DFT results

## Nb3WIr2Pt6 (C2)
r2SCAN results
calculated band gap Eg: 0.0 eV

## CuGaCl4 (P-43n, #218)
HSE06 results
calculated band gap Eg: 4.0 eV

## Ba2O(O2) (P4/nmm)
HSE06 results
calculated band gap Eg: 2.9 eV

## NaLi3Si4O10 (C2/m)
HSE06 results
calculated band gap Eg: 6.1 eV

## GdCu8Mg3AlSi3Te4Se12 (Pm, #6)
HSE06 results
calculated band gap Eg: 1.2 eV

## valentinite (Sb2O3)
G0W0 with spin-orbit coupling results
calculated band gap Eg: 3.5 eV
measured: band gap 3.32 eV (powder, UV-Vis diffuse reflectance)

## β-KBiSe2
DD-r2SCANH with spin-orbit coupling results
calculated band gap Eg: 1.4 eV
measured: band gap 1.09 eV (powder, diffuse reflectance)

## Ni13Ir8Al2B6 (Fm-3m, #225)
r2SCAN results
calculated band gap Eg: 0.0 eV

## GaMoTe2Se (R3m, #160)
HSE06 results
calculated band gap Eg: 1.0 eV

## La7TbBi7IO32 (P1, #1)
HSE06 results
remark: 4f levels left out
calculated band gap Eg: 1.4 eV

## AgCu2SbTe4 (I-42m, #121)
r2SCAN+rVV10 results
calculated band gap Eg: 0.0 eV

## SrO2 (I4/mmm, #139)
DD-RSH-CAM with spin-orbit coupling results
calculated band gap Eg: 6.8 eV